With r2SCAN+rVV10, we obtain for the (121) surface of Rb4PbP2Se8 [Ibam] a specific surface energy of 0.3 J/m2.

With HSE06, without spin-orbit coupling, we obtain for alpha-B2O3 a calculated bandgap of the photodiode absorber of 8.46 eV.

Calculations on the (10-11) surface of LaNi5In [P63/mmc] with DFT (r2SCAN) yield a specific surface energy of 1.6 J/m2.

With DFT (r2SCAN), we obtain for orthorhombic Pb3Ca7N2 [Cmmm] a theoretical density of 5.25 g/cm3, a formation energy with respect to competing phases of -38 meV per atom, an atomisation energy per atom of 3.64 eV/atom and a density of states at the Fermi level of 0.11 per eV per atom.

With DFT (r2SCAN), we obtain for SrCu2Si2 [I4/mmm] a magnetic moment per atom of 0.0 μ_B/atom.

Calculations on hexagonal ThSi2 [P6/mmm] with DFT (r2SCAN) yield a bulk modulus B of 114 GPa.

With r2SCAN+rVV10, we obtain for orthorhombic ZnCd2Se2S [Cmc21] a G of 19 GPa and a Young's modulus E of 52 GPa.

With PBEsol with the coupling to phonons, we obtain for monoclinic InNi2Sc4Si4 [C2/m] a γ of 10.48 mJ/(mol K²).

With G0W0 with spin-orbit coupling, we obtain for trigonal AlSrGeF [P3m1] a calculated band gap of 1.4 eV.

Calculations on Rb2CrO3 [C2/c] with hybrid DFT (HSE06) yield a calculated band gap of 3.4 eV.

Calculations on orthorhombic AlLa3O6 [Cmc21] with DFT (r2SCAN) yield a bulk modulus B of 125 GPa.

With r2SCAN+rVV10, we obtain for BaSI [Immm] a G of 8 GPa and a Young's modulus E of 21 GPa.

With a photodiode's simulation (drift-diffusion, with HSE06's gap and AMSET on r2SCAN's bands), we obtain for liberite (BeLi2SiO4) (remark: for evenly absorbed light, since the calculation absorbs none) a photodetector bandwidth of 9.35 GHz and a saturation current density J_sat of 4640.0 A/cm².

With DFT (r2SCAN), we obtain for cubic Zr2Y2O7 [Fd-3m] a formation energy of -3.8 eV/atom. Experimentally, Zr2Y2O7 (Fm-3m) has a formation enthalpy of -985.18 kcal/mol (298 K).

With DFT (r2SCAN), we obtain for Hf3TaN2 [Cmcm] a ratio of the two largest principal plasma energies (smaller/larger) of 0.58, a solar absorptance of a flat surface of 48 %, a visible light transmission (VLT) at 200 nm film thickness of 0.00 %, a −ε_1/ε_2 at 555 nm of 0.00, a reflectance R at λ = 555 nm of 41 % and a polarization-dependent reflectance difference (555 nm) of 5 points.

With DFT (r2SCAN), we obtain for Sc2AsS [R-3m] a theoretical density of 4.27 g/cm3, a formation energy with respect to competing phases of 6 meV per atom, an atomisation energy per atom of 5.34 eV/atom and a density of states at the Fermi level of 0.37 per eV per atom.

Calculations on Cu3Au-type Ir3Hf with DFT (r2SCAN) yield a formation energy of -0.9 eV/atom.

With an independent-particle absorption spectrum (r2SCAN, shifted to r2SCAN+rVV10's gap), we obtain for monoclinic In5Se5Cl [P21/m] a calculated absorption onset relative to the band gap of 0.33 eV.

With r2SCAN+rVV10, we obtain for ScVTe2O8 [P21/c] a theoretical density of 4.87 g/cm3, a formation energy with respect to competing phases of -6 meV per atom and an atomisation energy per atom of 5.24 eV/atom. Experimentally, it has a density of 4.742 g/cm³ (calculated from unit cell).

Calculations on tetragonal In3AgSb2Te2 [P-4m2] with DFT (r2SCAN) yield a calculated Kane energy parameter of the lowest vertical band-to-band transition of 5.84 eV.

With strained cells' stresses (r2SCAN+rVV10), we obtain for AgZn2GaSe2S2 [Cm] a P-wave modulus (AMSET input) of 98 GPa.

With r2SCAN+rVV10, we obtain for an orthorhombic SnBaSb2(100) slab [Pnma] an IP of 3.9 eV.

With hybrid DFT (HSE06), we obtain for thortveitite-type Sc2Si2O7 a calculated band gap of 6.4 eV.

With DFT (r2SCAN), we obtain for orthorhombic AuCa2N [Cmcm] a cell volume per atom of 20 Å³/atom. In experiments on it, the volume is 19.89 Å³/atom (diffraction).

Calculations on orthorhombic Ga3Y2 [Cmcm] with r2SCAN, from the Fermi surface yield a mean intraband plasma frequency of 3.13 eV.

With DFT (r2SCAN), we obtain for the (150) surface of Ti3GeC [Cmcm] a specific surface energy of 2.1 J/m2.

Calculations on orthorhombic TiNaCsO3 [Cmcm] with hybrid DFT (HSE06) yield a calculated band gap of 5.2 eV.

With r2SCAN+rVV10, we obtain for rhombohedral In5Hg4Te [R-3m] a magnetic moment per atom of 0.0 μ_B/atom.

Calculations on cubic Al16Rh7Zr6 [Fm-3m] with DFT (r2SCAN) (remark: the magnetic order is undecided) yield a largest local moment of 0.17 μ_B, a magnetization of 0.06 T and a magnitude of the spin polarisation P at the Fermi energy of 9 %.

Calculations on tetragonal NiMg3O4 [I4/mmm] with r2SCAN+U yield a cell volume per atom of 9 Å³/atom.

With DFT (r2SCAN), we obtain for wurtz-stannite ZnCu2SiS4 a bulk modulus B of 87 GPa.

Calculations on rhombohedral ScBiS3 [R3c] with phonons at Γ and the response to a field (r2SCAN+rVV10) yield a static dielectric constant used in AMSET of 37.2 and a ħω_po of 32 meV.